crystal	space group	method	result	measured
CaVSiO₅	Cc	r2SCAN+U	formation energy per atom -3.06 eV/atom	-
Ba₂InBSe₅	Pmc2₁	r²SCAN	atomic volume 30.0 Å³ per atom	-
Sn₂SI₂	C2/m	HSEsol	net magnetization 0.00 Bohr magnetons per atom	-
TeO2	P-421m	r2SCAN+rVV10	modulus of elasticity in shear 25 GPa; Young modulus 62 GPa	TeO2 (amorphous): Young's modulus = 50.7 GPa (298 K, ultrasonic); TeO2 (tetragonal, P41212): shear modulus = 20.15 GPa (298 K, Hill average from single-crystal constants, ultrasonic pulse)
Mg₂SbN₃	Cm	r²SCAN	formation energy per atom -0.47 eV/atom	-
Co4PtP	P3m1	r²SCAN	maximum local magnetic moment 2.10 Bohr magnetons; saturation magnetisation μ_0M_s 1.12 T; modulus of the electron spin polarization P(E_F) 40 %; energetic preference for ferromagnetism over the lowest-lying alternative ordering 8 meV per magnetic atom	-
LiBO₂	P4₁2₁2	evGW0	computed band gap 11.53 eV	LiBO2 (P21/c): optical gap = 7.56 eV (vacuum-UV transmission cutoff)
ThCuGa	I4₁md	r²SCAN	ρ_calc 9.55 g/cm^3; E_hull (compound itself excluded from the hull) 40 meV per atom; atomization energy per atom 4.66 eV/atom; DOS at the Fermi level 1.09 per eV per atom	-
Sc₆Be₁₆Si₇	P6̄	a learned potential, harmonic, on a structure that the potential relaxed and DFT didn't	MLIP-predicted lowest ω_opt(Γ) (< 0 if imaginary) 65 1/cm; highest Γ-point phonon frequency without LO-TO splitting (machine-learning potential) 680 1/cm; lowest vibrational wavenumber among modes that double the unit cell (machine-learned force field, negative when imaginary) 32 1/cm; largest imaginary phonon frequency from a machine-learning potential (given as negative, 0 if none) 0 1/cm; MLIP maximum phonon frequency 691 1/cm; average vibrational frequency calculated with a machine-learned force field 390 1/cm	-
CuMn₂F₆	P1̄	HSE06	HSE06 band gap 3.12 eV	-
Li₉Ni₄Ti₃O₁₆	R3m	r2SCAN+U	net magnetization 0.16 Bohr magnetons per atom	-
Cu(IO₃)(OH)	Pnma	r²SCAN	maximum local magnetic moment 0.66 Bohr magnetons; saturation magnetisation μ_0M_s 0.00 T; energetic preference for ferromagnetism over the lowest-lying alternative ordering -22 meV per magnetic atom	-